Calculated properties

Crystal; Space group; System; Method; Remark; Result; expt.
InAl3P4; Fmmm; on the lattice of InAl3As4; PBEsol; -; "nearest-neighbor distance averaged over all atoms 2.624 Å; mean bond length between the P site and its 6 nearest neighbours 2.688 Å"; -
Li3PO4; I-42m, No. 121; -; DD-r2SCANH; -; calculated direct gap Eg,dir 10.95 eV; Li3PO4 (Pnma): optical gap = 8.16 eV (single crystal, 293 K, optical absorption edge at K = 100 cm-1)
tetrataenite (NiFe); -; +0.75% uniaxial strain along [110]; PBEsol; -; avg. transverse strain εT -0.277 %; -
ordered Mg0.5Cd0.25Zn0.25Te; Cm, No. 8; -; r²SCAN; -; electron effective mass 0.17 mₑ; -
Cu3AsSe4; P-43m; -1% uniaxial strain along [001]; r²SCAN; -; "electronic DOS in a window of about ±0.2 eV centered on the Fermi energy 0.370 states/eV per atom; ΔE vs. the undeformed cell 0.317 meV/atom; applied uniaxial stress (σ > 0 for tension) -0.404 GPa"; -
Mn-Fe-Pt compound MnFe3Pt; I4mm, No. 107; -; TASK; -; calculated E_gap 0.00 eV; -
KYbBr3 (potassium ytterbium bromide); Pm-3m, No. 221; -; MACE-MPA-0 (machine-learned potential); -; "vL (polycrystal) 2.986 km/s; S-wave velocity of the polycrystalline material 1.668 km/s; ΘD (elastic) 165.9 K"; -
Ca-In compound Ca2In; P-62m, No. 189; -; PBEsol; -; average volume per atom 31.8 Å^3/atom; Ca2In (Pnma): volume = 32.53 Å³/atom (diffraction)
Sr-Y-Mg-Co compound SrYMg4Co2; Amm2, No. 38; on the lattice of SrYMg4Pt2; LDA; -; "electronic DOS in a window of about ±0.2 eV centered on the Fermi energy 0.896 states/eV per atom; maximum atom-resolved spin moment 0.001 μ_B; spin polarisation near the Fermi level -7.78 %"; -
Sr-Ir compound Sr2Ir; C2/m, No. 12; -; HSE06; without LO-TO splitting; highest Γ-point phonon frequency 153 1/cm; -
H3PSe4; Cm, No. 8; -; PBEsol+D3(BJ); -; hole effective mass mh* harmonically averaged over directions 1.206 mₑ; -
Ir-Pt compound Ir7Pt; Fmm2, No. 42; -; r²SCAN; -; electronic DOS in a window of about ±0.2 eV centered on the Fermi energy 1.240 states/eV per atom; -
Ge3SbO4F3; R3; on the lattice of Ge3PO4F3; r2SCAN+rVV10; -; "nearest-neighbor distance averaged over all atoms 1.876 Å; mean bond length between the Sb site and its 4 nearest neighbours 1.880 Å"; -
ordered Cd0.375Zn0.625Te; R3m, No. 160; -; bond-order (force field); -; incompressibility 44 GPa; -
Zr2TiS6 (zirconium titanium sulfide); P-31m, No. 162; P-31m order with 33% unlike pairs; vdW-DF3-opt1; doubtful: it includes the strain energy of another functional's geometry; ΔEf -1.63 eV/atom; -
Ti-Ni compound TiNi3; Pmmn, No. 59; -; PBEsol; -; ΔEf -0.46 eV/atom; TiNi3 (P63/mmc): formation enthalpy = -140.16 kJ/mol (298 K)
BaZnSb2 (barium zinc antimonide); P4/nmm, No. 129; -; r²SCAN; -; "lattice parameter a 4.470 Å; c-axis lattice parameter 12.18 Å; ρ 6.091 g/cc; nearest-neighbor distance averaged over all atoms 3.057 Å"; BaZnSb2 (SrZnBi2 type, I4/mmm): density = 6.12 g/cm³ (single crystal, X-ray density, X-ray diffraction)
PuNTe; P4/nmm, No. 129; +3% biaxial strain in the (001) plane; HSE12; -; net magnetization 1.15 Bohr magnetons per atom; -
B2 PdAl; Pm-3m; +1% uniaxial strain along [111], other dimensions held; PBEsol; -; "electronic DOS in a window of about ±0.2 eV centered on the Fermi energy 0.319 states/eV per atom; ⟨vF⟩ 10.38 10⁵ m/s; ΔE vs. the undeformed cell 1.070 meV/atom; applied uniaxial stress (σ > 0 for tension) 2.784 GPa"; -
Hf4Si2CP; P-3m1, No. 164; -; SevenNet-0 (machine-learned potential); -; "shear modulus (VRH average) 68.18 GPa; Young's modulus E in the Hill approximation 179.3 GPa; elastic tensor component C11 229.1 GPa; elastic tensor component C12 127.4 GPa; elastic tensor component C13 129.1 GPa; elastic tensor component C33 222.5 GPa"; -
MnIn2SnO6; R3; +1.5% biaxial strain in the (10-10) plane; PBEsol; -; net magnetization 0.49 Bohr magnetons per atom; -
h-BN; P63/mmc, No. 194; -3.6% uniaxial strain along [1-100]; rev-vdW-DF2; doubtful; hole effective mass mh* harmonically averaged over directions 1.335 mₑ; -
Ba-Ir-Pt-In compound Ba2IrPtIn4; Amm2, No. 38; -; PBEsol; -; ΔEf -0.54 eV/atom; -
W3Se2Te4; P3m1, No. 156; +0.8% uniaxial strain along [1-100]; rev-vdW-DF2; -; electron effective mass 0.45 mₑ; -